nickel monosilicide (NiSi) (I4_1/amd, #141) by HISS → V/N 10.8 Å^3/atom [lab value: NiSi (Pnma): volume = 12.09 Å³/atom (diffraction)]
KCdIrH6 (F-43m, #216) by r2SCAN meta-GGA → V/N 10.7 Å^3/atom
BaZnCd3 (I4mm, #107) by DFT (PBEsol) → V/N 25.6 Å^3/atom
SrCuBr4 (I4/mcm, #140) by SevenNet-l3i5 (machine-learned potential) → V/N 30.3 Å^3/atom
Ga4PSb3 (Cm, #8) by DFT (PBEsol) → V/N 26.2 Å^3/atom
hexagonal diamond tin (P6_3/mmc, #194), -1.5% biaxial strain in the (0001) plane by WC → V/N 34.7 Å^3/atom [lab value: unstrained Sn (I41/amd): volume = 27.05 Å³/atom (diffraction)]
Hf2TiSiO8 (I-4m2), at 6 GPa by PET-OMat-S+D3(BJ) (machine-learned potential) → V/N 11.2 Å^3/atom
BaSrH3Br (C2/m, #12) by PET-OMat-S (machine-learned potential) → V/N 20.4 Å^3/atom
L-Mg2NF, at 5 GPa by OFR2 → V/N 10.4 Å^3/atom [lab value: Mg2NF (I41/amd) at ambient pressure: volume = 11.00 Å³/atom (diffraction)]
LiCd2GaS4 (I-42m), -1.5% biaxial strain in the (001) plane by HSE06 hybrid DFT → V/N 22.5 Å^3/atom
Cd6Te5Se (Cm, #8) by DFT (PBEsol) → V/N 33.1 Å^3/atom
LaBN2 (R-3m, #166) by DFT (PBEsol) → V/N 16.4 Å^3/atom [lab value: LaBN2 (P-1): volume = 12.64 Å³/atom (diffraction)]
SrMg2AsP (P3m1, #156), 1 + 1 superlattice by PET-MAD-S 1.6 (machine-learned potential) → V/N 24.1 Å^3/atom
Sr2CuZnO4 (P4/mmm), +2% biaxial strain in the (001) plane by CHGNet 0.3.0 (machine-learned potential) → V/N 16.5 Å^3/atom
RbCs2OCl (P4/mbm, #127) by DFT (PBEsol) → V/N 33.9 Å^3/atom
Y2Sc2Se3S (Pm, #6), -2% biaxial strain in the (001) plane by PET-OMat-S (machine-learned potential) → V/N 21.2 Å^3/atom
rocksalt lead selenide, at 6 GPa by HSE06 hybrid DFT → V/N 26.7 Å^3/atom [lab value: PbSe (Fm-3m) at ambient pressure: volume = 28.71 Å³/atom (diffraction)]
HfZrGe2O8 (I-4, #82) by optB88-vdW → V/N 10.7 Å^3/atom
zincblende gallium antimonide (F-43m, #216) by DFT (PBEsol) → V/N 28.5 Å^3/atom
1T-titanium disulfide, -2% uniaxial strain along [11-20] by r2SCAN+rVV10 → V/N 19.0 Å^3/atom [lab value: unstrained TiS2 (P-3m1): volume = 19.14 Å³/atom (diffraction)]
lithium auride (LiAu) (P4/mmm, #123), 3 + 3 superlattice by r2SCAN meta-GGA → V/N 16.9 Å^3/atom
NbMoN (P4/nmm, #129) by PET-OMAD-S (machine-learned potential) → V/N 12.2 Å^3/atom
NaBe4As3 (P4/mmm, #123) by GAM → V/N 16.6 Å^3/atom
Ba2AgCuTe2F2 (P-4m2), at 2 GPa by SevenNet-l3i5 (machine-learned potential) → V/N 23.6 Å^3/atom
α-oxygen (C2/m, #12), at 3 GPa by DFT-LDA → V/N 12.2 Å^3/atom
Zr2PdSi2 (C2/m, #12) by HSE12 → V/N 16.8 Å^3/atom
PtAl7 (Fmmm) by PET-OMat-S (machine-learned potential) → V/N 15.8 Å^3/atom
Li2CdBr4 (P-42m, #111) by DFT (PBEsol) → V/N 28.3 Å^3/atom
L12 Pd3Au by r2SCAN meta-GGA → V/N 15.5 Å^3/atom
MgPtPdSn (Pmmm, #47) by SCAN → V/N 16.4 Å^3/atom
CaGaAlSe2S2 (P2_1, #4) by SevenNet-0 (machine-learned potential) → V/N 25.3 Å^3/atom
Sr2Ir (Fm-3m, #225) by MACE-MPA-0 (machine-learned potential) → V/N 32.7 Å^3/atom